DFT results

LiPNF in R3m | PBE+D3(BJ) | ΔEf: -1.2 eV per atom
CdVO3 in P4mm | PBE (remark: doubtful: it includes the strain energy of another functional's geometry) | ΔEf: -1.6 eV per atom
potassium silver tantalum sulfide K₂AgTaS₄ in Fddd | PBE | ΔEf: -1.0 eV per atom
lanthanum lutetium oxide (LaLuO₃) in R3̄c | PBE | ΔEf: -3.4 eV per atom
WCoNi2 in F-43m | PBE (remark: doubtful: it includes the strain energy of another functional's geometry) | ΔEf: 0.1 eV per atom
BaSrRuSnO6 in I-4 | PBEsol (remark: doubtful: it includes the strain energy of another functional's geometry) | ΔEf: -2.0 eV per atom
AlGa₃N₃Sb in P3m1 | TPSS (remark: doubtful: it includes the strain energy of another functional's geometry) | ΔEf: -0.4 eV per atom
SnGeSb₄Se₈ in P1 | PBE | ΔEf: -0.2 eV per atom
CoFe₂Ni intermetallic in Cmmm | PET-OMat-S (machine-learned potential) | ΔEf: 0.0 eV per atom
GeZn₂O₃ in C2 | PBE | ΔEf: -1.3 eV per atom
Fe₃Co₂Ni₇ intermetallic in Pmmm | PBE | ΔEf: -0.1 eV per atom
hafnium titanate (HfTiO₄) in Pc | r2SCAN (remark: doubtful: it includes the strain energy of another functional's geometry) | ΔEf: -3.6 eV per atom [lab value: HfTiO4 (orthorhombic alpha-PbO2 type, disordered, Pbcn): formation enthalpy = -2034 kJ/mol (powder, 298 K, oxide-melt solution calorimetry with tabulated oxide enthalpies)]
titanium niobium oxide Ti₃NbO₈ in Immm | r2SCAN (remark: doubtful: it includes the strain energy of another functional's geometry) | ΔEf: -3.2 eV per atom
NbTaAsP in Cm | PBE (remark: doubtful: it includes the strain energy of another functional's geometry) | ΔEf: -0.8 eV per atom
PtCo3Si4 in P4mm | PBEsol (remark: doubtful: it includes the strain energy of another functional's geometry) | ΔEf: -0.5 eV per atom
Hf₃V₂Ga₆ intermetallic in Pmmn | PBE | ΔEf: -0.4 eV per atom
TiTaFe2 in Fm-3m | SevenNet-l3i5 (machine-learned potential) | ΔEf: -0.3 eV per atom
In4Ga2As3Sb3 in C2 | r2SCAN | ΔEf: -0.3 eV per atom
TiNb intermetallic in P3m1 | LDA (remark: doubtful: it includes the strain energy of another functional's geometry) | ΔEf: 0.2 eV per atom
InGa2Al3Sb6 in Cm | PBEsol | ΔEf: -0.1 eV per atom
bismuth antimonide Bi₅Sb₃ in R3m | r²SCAN+rVV10 | ΔEf: 0.0 eV per atom
IrAl₂ intermetallic in I4/mmm | r2SCAN | ΔEf: -0.8 eV per atom
As₆SSe₄Te₄, freestanding sheet | LAK (remark: doubtful: it includes the strain energy of another functional's geometry) | ΔEf: 0.1 eV per atom
SrNbO3 in P4/mbm | PBEsol | ΔEf: -2.9 eV per atom